DFT results

| compound | symmetry | case | method | remark | result | measured |
|---|---|---|---|---|---|---|
| FeB-type TiSi | - | - | HSE06 | - | density of states within about 0.2 eV of the Fermi energy 0.151 states/eV per atom | - |
| trigonal Ce2N2Se | #164 | - | DD-r²SCANH | - | computed smallest direct gap 1.736 eV | - |
| monoclinic SnSi2O6 | #5 | - | LDA | - | mean high-frequency relative permittivity 2.786; orientationally averaged refractive index in the long-wavelength limit 1.669 | - |
| cubic CaZrZnGa | #216 | - | MACE-MPA-0 (machine-learned potential) | - | formation energy per atom -0.3 eV/atom | - |
| rhombohedral NiCu | #166 | - | TM | - | volume 11 Å³ per atom | - |
| TaMoW2 | Fm-3m | - | optB88-vdW | doubtful | density of states within about 0.2 eV of the Fermi energy 0.400 states/eV per atom | - |
| InGa3Te3Se | P3m1 | +0.75% biaxial strain in the (0001) plane | DSH | - | computed band gap 1.3 eV | - |
| tetragonal Cu2VTe4 | #111 | - | r²SCAN+D3(BJ) | - | density of states within about 0.4 eV of the Fermi energy 0.644 states/eV per atom; maximum phonon frequency at Γ (simulation cell) 320.3 cm^-1 | - |
| VZnGa2 | P4/mmm | - | r2SCAN | - | volume 14 Å³ per atom | - |
| tetragonal Ta2MoSi2 | #127 | - | PET-OMAD-S (machine-learned potential) | - | G_VRH 114.3 GPa; VRH-averaged elastic modulus E 290.9 GPa; stiffness matrix element C11 365.4 GPa; stiffness matrix element C12 144.9 GPa; stiffness matrix element C13 153.6 GPa; stiffness matrix element C33 290.8 GPa | - |
| tetragonal FeCuS | #129 | - | LDA | - | volume 12 Å³ per atom | - |
| CaF2-type NiSi2 | - | - | LDA | - | density of states within about 0.4 eV of the Fermi energy 0.275 states/eV per atom | - |
| tetragonal Co2IrSi3 | #123 | - | r²SCAN-L | - | volume 11 Å³ per atom | - |
| cubic Nb6RuIr | #200 | - | revTPSS | doubtful: it includes the strain energy of another functional's geometry | enthalpy of mixing ΔH_mix from the Pm-3n end members Nb3Ir and Nb3Ru -5.152 meV per atom | - |
| rhombohedral Ir4P4TeSe3 | #146 | - | PBEsol | without LO-TO splitting | highest phonon wavenumber at q = 0 (without LO–TO splitting) 417 cm^-1 | - |
| orthorhombic ordered Ta1.5Nb1.5Pt | #25 | - | MACE-MPA-0 (machine-learned potential) | - | lowest Γ-point phonon frequency excluding acoustic modes (imaginary reported as negative) 68.35 cm^-1 | - |
| cubic ordered GaSb0.75P0.25 | #215 | - | HSE06 | - | enthalpy of mixing ΔH_mix from the F-43m end members GaP and GaSb 52.59 meV per atom | - |
| orthorhombic GaAl2As3 | #36 | - | r²SCAN+D3(BJ)-ATM | - | hole effective mass (harmonic mean over directions) 0.272 m0 | - |
| orthorhombic ordered Sn0.5Ge0.2Si0.3 | #44 | - | r2SCAN | without LO-TO splitting | highest phonon wavenumber at q = 0 (without LO–TO splitting) 399 cm^-1 | - |
| tetragonal ordered ZnSe0.5Te0.5 | #115 | - | Stillinger-Weber (force field) | - | relative energy E_rel (reference: P3m1 structure) -7.89 meV per atom | - |
| trigonal Al4Se3SCl4 | #156 | - | B3LYP | doubtful: it includes the strain energy of another functional's geometry | enthalpy of mixing ΔH_mix from the P3m1 end members AlSCl and AlSeCl 2.067 meV per atom | - |
| tetragonal AuPd3 | #139 | - | PBEsol+SOC | - | density of states within about 0.2 eV of the Fermi energy 1.565 states/eV per atom; avg. Fermi velocity vF 2.377 10⁵ m/s | - |
| MnAl2Pd9 | P-3m1 | - | MACE-MPA-0 (machine-learned potential) | - | volume 15 Å³ per atom | - |
| rhombohedral Sc4Au3In | #166 | - | PET-OMat-S (machine-learned potential) | - | bulk modulus B0 90 GPa | - |
| trigonal NbTaCN | #157 | - | PET-OMat-S (machine-learned potential) | - | stiffness matrix element C44 155.9 GPa; Voigt-Reuss-Hill Poisson ratio ν_VRH 0.266; speed of sound (longitudinal, polycrystalline) 6.782 km s⁻¹; transverse wave speed cT in a polycrystalline solid 3.827 km s⁻¹; elastic Debye temperature θD 554.0 K | - |
| La3FeSb | P4mm | - | HSE06 | - | volume 29 Å³ per atom | - |
| rhombohedral Co3PdSi4 | #146 | - | MS2 | - | density of states within about 0.2 eV of the Fermi energy 0.433 states/eV per atom | - |
| orthorhombic GeAl2O4 | #40 | - | PBEsol | - | εs 9 | - |
| tetragonal SrSeO4 | #88 | (001) biaxial strain, ε = -1.5% | PBEsol | without LO-TO splitting | highest phonon wavenumber at q = 0 (without LO–TO splitting) 857 cm^-1 | - |
| 1T-Li2NiO2 | - | - | r2SCAN | - | magnetization M 0.4 μ_B/atom | - |
| rhombohedral Sc2C | #166 | - | PBEsol | - | cell length a 3.298 Å; c 16.49 Å; mass density 3.269 g/cm3; mean distance to the closest neighbouring atom 2.263 Å; d_min(Sc–any atom) 2.263 Å | a = 3.337, c = 16.346 Å (295 K, powder X-ray diffraction) |
| monoclinic ordered Mg0.5Zn0.5O | #12 | -2% axial strain in the [010] direction | LDA | - | volume 9 Å³ per atom | - |